Simulation summary

LaAu₂Ge₂ [I4/mmm] by DFT (LDA) => volume per atom 19.9 Å³ per atom
MgCu2-type CaAl₂ by DFT-r2SCAN => lattice parameter along the a axis 7.983 Å [measured: a = 8 Å (C15)]
Th3P4-type Zr₃N₄, on the r2SCAN structure by an optimally tuned hybrid with spin-orbit coupling => computed band gap 1.27 eV [measured: band gap = 1.6 eV (cubic (c-Zr3N4))]
3R-CuGaO₂ by PBE0 => computed band gap 3.17 eV [measured: band gap = 2.55 eV (powder, optical absorption)]
β-MnS [F-43m] by BEEF-vdW (remark: in its own antiferromagnetic order) => magnetic moment 0.00 Bohr magnetons per atom
trippkeite (CuAs₂O₄) by PBE+D3 => isotropic modulus of rigidity 9.62 GPa, orientation-averaged Young's modulus 26.2 GPa, orientation-averaged Poisson's ratio 0.359, elastic tensor component C11 29.8 GPa, elastic tensor component C12 27.2 GPa, elastic tensor component C13 15.8 GPa
AgPd(IO₃)₃ [P-1] by AM05 (remark: it relaxed far from the starting structure) => lattice parameter along the a axis 7.249 Å, cell parameter along the b axis 8.944 Å, lattice parameter c 7.862 Å, unit-cell parameter α 66.43 °, unit cell parameter beta 84.79 °, γ 91.33 °
CdCr₂Se₄ spinel by HSE06+D3 (remark: D3 may have made this false) => computed band gap 1.33 eV [measured: band gap = 1.3 eV (spinel, 298 K, approximate)]
CsLu₇S₁₁ [Cmce], on the r2SCAN+rVV10 structure by LC-ωPBE => computed minimum vertical gap between the valence and conduction bands 7.68 eV
SbF₃ [Ama2] by PET-OMATPES (a learned potential that was trained on r2SCAN), at its own relaxed structure and not DFT's => E_form -2.51 eV per atom [measured: formation enthalpy = -915.5 kJ/mol, or -2.372 eV/atom (orthorhombic, 298 K)]
demicheleite-(Br) (BiSBr) by vdW-DF2 => volume per atom 31.5 Å³ per atom [measured: volume = 26.00 Å³/atom (diffraction)]
GdAg₂ [I4/mmm] by vdW-DF3-opt2 => volume per atom 21.6 Å³ per atom [measured: volume = 21.84 Å³/atom (diffraction)]
orthorhombic YbFeO₃ by B3LYP => spin moment per Yb atom 0.98 μB, spin moment per Fe atom 3.92 μB
stannite Cu₂CdSnSe₄ [I-42m] by vdW-DF2 => lattice parameter along the a axis 6.111 Å, lattice parameter c 11.994 Å [measured: a = 5.829, c = 11.404 Å (stannite, ceramic, 300 K, powder XRD)]
chalcostibite CuSbS₂ [Pnma] by vdW-DF-cx => lattice parameter along the a axis 6.032 Å, cell parameter along the b axis 3.778 Å, lattice parameter c 14.243 Å [measured: a = 6.016, b = 3.797, c = 14.499 Å (diffraction, on the paper's own axes)]
lorandite (TlAsS₂) by DFT-PBE => volume per atom 29.0 Å³ per atom [measured: volume = 25.65 Å³/atom (diffraction)]
B1 LaSb by BEEF-vdW => E_form -1.26 eV per atom [measured: formation enthalpy = -70.8 kcal/mol (NaCl type)]
HgF [I4/mmm], on the r2SCAN+rVV10 structure by RPA => E_form -1.25 eV per atom [measured: formation enthalpy = -485 kJ/mol for Hg2F2 (298 K)]
chalcopyrite ZnSiP₂ [I-42d] by DFT-HSE06 => E_form -0.39 eV per atom [measured: formation enthalpy = -123.9 kJ/mol]
Ba₆Al₄(B₆O₁₃)(B₆O₁₄)(BO₃)₂ [P-1] by revPBE+D3 => E_form -2.69 eV per atom
β-FeB [Pnma] by r2SCAN+D4 => volume per atom 8.0 Å³ per atom [measured: volume = 8.23 Å³/atom (300 K, diffraction)]
rhombohedral TiF₃ by r2SCAN+D3 => computed band gap 0.34 eV
YAG (Y3Al5O12) [Ia-3d] by r2SCAN0 => lattice parameter along the a axis 11.945 Å [measured: a = 12.01 Å (cubic, 300 K)]
skutterudite LaOs₄Sb₁₂ by BLYP => E_form -0.09 eV per atom
CdI2-type MgI₂ [P-3m1] by r2SCAN0 => computed band gap 5.67 eV
LaRh [Cmcm] by DFT-PBE => volume per atom 23.9 Å³ per atom
Ni₃TeO₆ [R3] by r2SCAN+D4 => E_form -1.22 eV per atom [measured: formation enthalpy = -1265 kJ/mol (powder, 298 K, transpiration vapour pressure)]
7M weberite Ca₂Ta₂O₇ by r2SCAN+rVV10, corrected for spin-orbit coupling => E_form -3.36 eV per atom
monoclinic Bi₃FeMo₂O₁₂ by HSE06+D3 (remark: D3 may have made this false) => volume per atom 13.4 Å³ per atom
rock-salt YbSe by DFT-HSE06 => volume per atom 26.5 Å³ per atom [measured: volume = 26.09 Å³/atom (diffraction)]
CrB-type HfPt by DFT-PBE => lattice parameter along the a axis 3.398 Å, cell parameter along the b axis 10.351 Å, lattice parameter c 4.306 Å
rhombohedral Cs₄PbBr₆ by DFT-PBE => volume per atom 45.6 Å³ per atom [measured: volume = 42.74 Å³/atom (293 K, diffraction)]